{"formula": "BaAcSiO3N", "sg": "Pnma, no. 62", "xc": "HSE06 hybrid DFT", "computed band gap [eV]": 4.2}
{"formula": "CuZn23Mo7TcN32", "sg": "Cm", "case": "no spin", "xc": "r²SCANh", "computed band gap [eV]": 1.6}
{"formula": "Cs15Ca16RhI16Br32", "sg": "Cm, no. 8", "xc": "r²SCAN0", "computed band gap [eV]": 4.7}
{"formula": "LaSbTe", "sg": "P4/nmm, no. 129", "xc": "DFT-LDA", "computed band gap [eV]": 0.0}
{"formula": "Ca4GeI4", "sg": "C2/m, no. 12", "xc": "r²SCAN+rVV10", "computed band gap [eV]": 0.8}
{"formula": "CdAs2O6", "sg": "P-31m, no. 162", "xc": "G0W0 with spin-orbit coupling", "computed band gap [eV]": 4.9}
{"formula": "Sr3Be5ZnAs6", "sg": "P31m, no. 157", "xc": "r²SCANh", "computed band gap [eV]": 1.3}
{"formula": "Ca2MgCrN4", "sg": "I-4, no. 82", "xc": "HSE06 hybrid DFT", "computed band gap [eV]": 2.4}
{"formula": "LaF3", "sg": "Pnma, no. 62", "xc": "r2SCAN meta-GGA", "computed band gap [eV]": 7.2, "measured": "LaF3 (P-3c1): band gap = 10.0 eV (approximate value)"}
{"formula": "K2C2O4", "sg": "Pbam, no. 55", "xc": "HSE06 hybrid DFT", "computed band gap [eV]": 4.4}
{"formula": "BiCl3", "sg": "P6_3/mmc, no. 194", "xc": "HSE06 hybrid DFT", "computed band gap [eV]": 4.1}
{"formula": "LiBa2Th2ONF8", "sg": "I-4m2", "xc": "DD-RSH-CAM with spin-orbit coupling", "computed band gap [eV]": 6.5}
{"formula": "Na2MgSbI", "sg": "P4/nmm", "xc": "HSE06 with spin-orbit coupling", "computed band gap [eV]": 1.6}
{"formula": "SnSiI8", "sg": "P2_13, no. 198", "xc": "HSE06 hybrid DFT", "computed band gap [eV]": 2.9}
{"formula": "TaOBr3", "sg": "P4_2/mnm, no. 136", "xc": "HSE06 hybrid DFT", "computed band gap [eV]": 3.3}
{"formula": "MoTeSe", "sg": "C2/m, no. 12", "xc": "r²SCAN+rVV10", "computed band gap [eV]": 0.0}
{"formula": "Ag16Cd7PdGe8S32", "sg": "P1, no. 1", "xc": "r²SCANh", "computed band gap [eV]": 1.1}
{"formula": "Ba2TiO4", "sg": "Fmm2, no. 42", "xc": "HSE06 hybrid DFT", "computed band gap [eV]": 3.8}
{"formula": "Cu3PSe4", "sg": "I-42m, no. 121", "xc": "HSEsol", "computed band gap [eV]": 1.2, "measured": "Cu3PSe4 (Pmn21): band gap = 1.35 eV (optical band gap)"}
{"formula": "NaLi4H5", "sg": "R-3m, no. 166", "xc": "r2SCAN meta-GGA", "computed band gap [eV]": 4.1}
{"formula": "Ca15Ag16Zn(PO4)16", "sg": "P1, no. 1", "xc": "HSE06 hybrid DFT", "computed band gap [eV]": 4.0}
{"formula": "LiZn8Al21Te40", "sg": "P-4, no. 81", "xc": "HSE06 hybrid DFT", "computed band gap [eV]": 2.4}
{"formula": "AgBeAlSe3", "sg": "P2_1, no. 4", "xc": "HSE06 hybrid DFT", "computed band gap [eV]": 3.1}
{"formula": "Cs8(SH)4(SeH)3F", "sg": "Pm", "case": "no spin", "xc": "r²SCAN+rVV10", "computed band gap [eV]": 3.5}